r2SCAN meta-GGA predicts that InAsAl₂N₄ (space group P-42m, #111) has a formation enthalpy of -0.40 eV per atom.

GFN1-xTB (tight binding) gives In₄SbP₃ (space group P-43m, #215) a cell volume per atom of 28.2 Å^3/atom.

HSEsol predicts that NaLiSi₂ (space group Imm2, #44) has a theoretical minimum direct energy gap of 0.657 eV.

DFT-LDA predicts that B₂NSb (space group C2/m, #12) (remark: doubtful: it includes the strain energy of another functional's geometry) has a formation enthalpy of -0.01 eV per atom.

DFT (PBE) gives vacancy-ordered double perovskite Rb₂ZrCl₆ (space group Fm-3m, #225) a cell volume per atom of 31.8 Å^3/atom. Experiment gives it a volume of 29.29 Å³/atom (diffraction).

LDA+SOC gives a two-dimensional crystal of Ge₂SeTe (+2% uniaxial strain in its plane, at right angles to a shortest lattice vector) an ionization energy of 4.49 eV.

r2SCAN meta-GGA predicts that ThGa₂ (space group I4₁/amd, #141) (+0.8% biaxial strain in the (001) plane) has a strain along the (001) plane normal of -0.425 %.

DFT (PBEsol) predicts that anatase-type SnO₂ (-1.2% biaxial strain in the (001) plane) has a lattice parameter a of 3.966 Å, a unit-cell edge length c of 10.41 Å, a ρ of 6.110 g cm⁻³, an average nearest-neighbor distance of 2.047 Å, a smallest first-neighbour distance of oxygen of 2.047 Å and a longest O bond length in the first coordination shell of 2.096 Å. Experimentally, unstrained SnO2 (P42/mnm) has a density of 6.99 g/cm³.

PET-MAD-S 1.6+D3(BJ) (machine-learned potential) gives Co₂GeSi (space group P2₁, #4) a min. optical phonon freq. at Γ (imag. as negative) of 123.3 cm⁻¹.

DFT (PBEsol) predicts that Li (space group Im-3m, #229) (started as bcc) has a ρ of 0.568 g cm⁻³, an average nearest-neighbor distance of 2.977 Å, a lattice parameter a of 3.437 Å and a shortest Li–X distance (X any atom) of 2.977 Å. Experimentally, it has a density of 0.53 g/cm³ and a = 3.5 Å (bcc, 298 K).

DFT (PBE) gives In2Al2O3S3 (space group R3) (at 10 GPa) a volume change of -8.572 %.

DFT (PBEsol) predicts that a two-dimensional crystal of GeBi₂Te₄ (remark: doubtful) has an ionization energy of 4.68 eV.

PET-OMat-S (machine-learned potential) gives CSi₇ (space group P-4m2, #115) a cell volume per atom of 17.6 Å^3/atom.

RPBE gives Ba₂ZrTiO₆ (space group Fm-3m, #225) a theoretical minimum direct energy gap of 2.282 eV.

DFT (PBE) predicts that Ti₂CdSi (space group P4/mmm, #123) (remark: doubtful: it includes the strain energy of another functional's geometry) has a configurational energy (Pmmm ordering taken as zero) of 35.20 meV/atom.

MS2 predicts that a sheet of GaTe has a m_h* (harmonic average over directions) of 2.227 mₑ.

DFT (PBEsol) gives Cs₂Sn₂Br₃I₃ (space group Cmmm, #65) (-1% uniaxial strain along [100]) a cell volume per atom of 42.0 Å^3/atom.

PET-OMat-S (machine-learned potential) gives AgCuAl3 (space group P3m1) an elastic stiffness coefficient c44 of 21.38 GPa.

r2SCAN meta-GGA predicts that YSc2In2N5 (space group R3m) has a theoretical minimum direct energy gap of 1.541 eV.

HSE06 hybrid DFT gives Al₄Se₃S (space group P3m1, #156) (-1.5% biaxial strain in the (0001) plane, other dimensions held) a theoretical band gap of 1.99 eV.

r2SCAN meta-GGA gives cristobalite-like GeSe₂ (space group I-42d, #122) (-2.4% uniaxial strain along [100]) a theoretical band gap of 1.61 eV. When unstrained GeSe2 (amorphous, glass) is measured, the optical gap is 2.24 eV (approximate).

GFN1-xTB (tight binding) gives Ir a bulk modulus B_0 of 213 GPa. In experiments on Ir (Fm-3m), the bulk modulus is 355 GPa.

MACE-MPA-0 (machine-learned potential) predicts that ZnSiO₃ (space group Cm, #8) has a modulus of rigidity (Hill average) of 45.41 GPa, a Young's modulus E in the Hill approximation of 117.9 GPa, a ν (Hill average) of 0.298, a v_L (polycrystal) of 5.932 km s⁻¹, a shear sound speed (polycrystalline) of 3.180 km s⁻¹ and a θ_D^el of 483.4 K.

r2SCAN meta-GGA predicts that fcc Sb has a theoretical band gap of 0.00 eV. As measured, Sb (amorphous) has a band gap of 0.1 eV.

DFT-LDA predicts that 4H-Si (space group P6₃/mmc, #194) has an elastic stiffness coefficient c33 of 212.3 GPa, an elastic stiffness coefficient c44 of 54.11 GPa, a ν (Hill average) of 0.227, a hardness (Vickers, empirical estimate) of 9.786 GPa, a v_L (polycrystal) of 8.766 km s⁻¹ and a shear sound speed (polycrystalline) of 5.212 km s⁻¹. In experiments on Si (Fd-3m), the longitudinal speed of sound is 8490 m/s (typical value) and the transverse speed of sound is 5.33 km/s. In experiments on Si (cubic, Fd-3m), the Knoop hardness is 1150 kgf/mm² (298 K). In experiments on Si (diamond cubic, Fd-3m), the Poisson's ratio is 0.28 (300 K, (100) orientation).

PBE+D3 predicts that KNaAgI₃ (space group Pmm2, #25) has a m_h* (harmonic average over directions) of 1.296 mₑ.

DFT (PBEsol) predicts that a two-dimensional crystal of MgPbO₂ (+2% biaxial strain in its plane) has a strain energy of 8.741 meV/atom and an average in-plane stress (tensile positive) of 5.487 N/m.

WC predicts that NbNi9Zn2 (space group P4/mmm) (remark: doubtful) has a density of states within about 0.4 eV of the Fermi energy of 0.831 states/eV per atom and a spin polarization near the Fermi level of -31.60 %.

DFT-LDA gives a sheet of Al4TeSe2S (remark: doubtful) an ionization energy of 5.75 eV.

DFT (PBEsol) gives Li₄NbZn₃O₈ (space group R-3m, #166) a theoretical band gap of 0.00 eV.

SevenNet-l3i5 (machine-learned potential) gives Hf₃TiN₄ (space group Pm-3m, #221) (+1.5% uniaxial strain along [111], other dimensions held) a strain energy of 3.126 meV/atom and a tension-positive uniaxial stress of 5.893 GPa.

SevenNet-l3i5 (machine-learned potential) gives PtCoGe₂ (space group Pmc2₁, #26) a bulk modulus B_0 of 142 GPa.